First-principles data

DFT (LDA) gives Hf2MoSe6 (C2/m) a mean density of states in a window of roughly ±0.2 eV centred on EF of 0.603 states/eV per atom, a spin polarization near EF of 23.56 % and a highest spin moment of any atom of 0.807 μ_B. DFT (LDA) gives Rb₂Pt₃S₄ (No. 69) (-1% equibiaxial strain in (001)) a hole effective mass (harmonic mean over directions) of 0.813 m_0, an E_strain of 1.494 meV/atom and a mean in-plane stress σ∥ (positive = tensile) of -1.025 GPa. PBEsol+DMFT predicts that NbCo₂ (No. 194) (+0.8% equibiaxial strain in (0001)) has a largest long-lived d-shell local moment in the paramagnetic state of 0.353 μ_B, a maximum instantaneous local moment of a d shell of 1.756 μ_B and a quasiparticle mass renormalization of 1.434. DFT (LDA) predicts that Mo₂IrO₆ (No. 164) (at 2.5 gigapascals) (remark: not the ground state) has a magnetic moment of 0.40 μ_B/atom. Stillinger-Weber (force field) gives Cd₅ZnSTe₅ (No. 156) a wavenumber of the lowest-lying optical phonon at the Brillouin zone centre (negative if imaginary) of 26.09 cm-1. PET-OMat-S (machine-learned potential) predicts that WMo₃CrC₅ (No. 38) has an atomic volume of 10.0 Å³/atom. DFT-PBEsol predicts that InGaAs₂ (No. 156) (+0.8% equibiaxial strain in (10-10)) has an atomic volume of 25.7 Å³/atom. PET-OMAD-S (machine-learned potential) gives CdCu₃S₃Se (No. 25) (remark: without LO-TO splitting) a maximum zone-center phonon frequency (no LO-TO splitting) of 338 cm-1. DFT-r2SCAN predicts that Sr₄Sn₃Si (No. 25) has an E_form of -0.71 eV atom⁻¹. DFT-PBEsol gives MnSiN₂ (No. 166) (remark: not the ground state) a magnetic moment of 0.00 μ_B/atom. SG4 predicts that Li2ZnSiTe4 (P1) (remark: doubtful: it includes the strain energy of another functional's geometry) has an E_form of -0.37 eV atom⁻¹. r2SCAN+SOC predicts that UIr3 (Pm-3m) has a mean density of states in a window of roughly ±0.2 eV centred on EF of 1.194 states/eV per atom. B3PW91 predicts that YIn3Ge4O14 (R-3m) has a computed direct band gap of 3.813 eV. LAK gives PbSi₅Ge₆ (No. 21) (remark: doubtful: it includes the strain energy of another functional's geometry) an E_form of 0.13 eV atom⁻¹. DFT-PBEsol gives CuBSi₄N₄ (No. 215) a computed band gap of 0.20 eV. rSCAN gives WS₃ (No. 221) an atomic volume of 25.3 Å³/atom. DFT-PBEsol predicts that BaNaSeF (No. 129) has a C13 of 29.35 GPa, a C33 of 53.31 GPa, a C44 of 24.88 GPa, a polycrystalline Poisson's ratio ν (Hill average) of 0.275, a longitudinal acoustic velocity (polycrystalline average) of 3.872 km s⁻¹ and a S-wave velocity of the polycrystalline material of 2.158 km s⁻¹. DFT-PBEsol gives CoNiSn (No. 216) (remark: not the ground state) a computed band gap of 0.00 eV. DFT-r2SCAN gives B₅AlN₄P₂ (No. 146) a hole effective mass (harmonic mean over directions) of 0.795 m_0. DFT-PBEsol gives FeCo₆Ge (No. 187) a magnetic moment of 1.28 μ_B/atom. PET-MAD-S 1.6 (machine-learned potential) gives TiRuRhAl (No. 216) ((110) biaxial strain, ε∥ = +2.4%, ε⊥ = 0) an E_strain of 21.30 meV/atom and a mean in-plane stress σ∥ (positive = tensile) of 9.724 GPa. DFT-PBEsol gives Lu₂Si₂O₇ (No. 227) a computed band gap of 5.02 eV. When Lu2Si2O7 (C2/m) is measured, the optical gap is 7.15 eV (10 K, exciton peak in synchrotron VUV luminescence excitation). PET-OMat-S (machine-learned potential) gives ScTi₃Si₂ (No. 42) an E_form of -0.61 eV atom⁻¹. DFT-r2SCAN predicts that MgNiO₂ (No. 123) has an atomic volume of 9.2 Å³/atom. SCAN predicts that PtCu6Ge (P-6m2) has a mean density of states in a window of roughly ±0.2 eV centred on EF of 0.287 states/eV per atom. SCAN+rVV10 predicts that IrNi₂Cu₂ (No. 44) has a mean density of states in a window of roughly ±0.2 eV centred on EF of 0.950 states/eV per atom, a spin polarization near EF of -24.06 % and a highest spin moment of any atom of 0.620 μ_B. AM05 gives Sr2PdLi (P4/mmm) a mean density of states in a window of roughly ±0.2 eV centred on EF of 0.712 states/eV per atom and an avg. Fermi velocity vF of 4.563 10⁵ m/s. TASK gives CuAl₂S₃I (No. 8) a computed direct band gap of 2.632 eV. DFT-r2SCAN predicts that UAs (No. 221) (remark: doubtful) has a G_Hill of 38.98 GPa, a VRH Young's modulus of 104.0 GPa, a C11 of 194.1 GPa, a C12 of 59.33 GPa, a C44 of 26.56 GPa and a polycrystalline Poisson's ratio ν (Hill average) of 0.334. vdW-DF-C09 gives AlVO4 (I41/amd) (remark: doubtful: it includes the strain energy of another functional's geometry) an E_form of -2.77 eV atom⁻¹. HSE06+D3 predicts that HgB₂C₈N₈ (No. 164) has an atomic volume of 16.7 Å³/atom. PBEsol+D3(BJ) predicts that monoclinic benzene (C₆H₆) (No. 14) (+3% equibiaxial strain in (001)) (remark: doubtful) has a hole effective mass (harmonic mean over directions) of 2.879 m_0.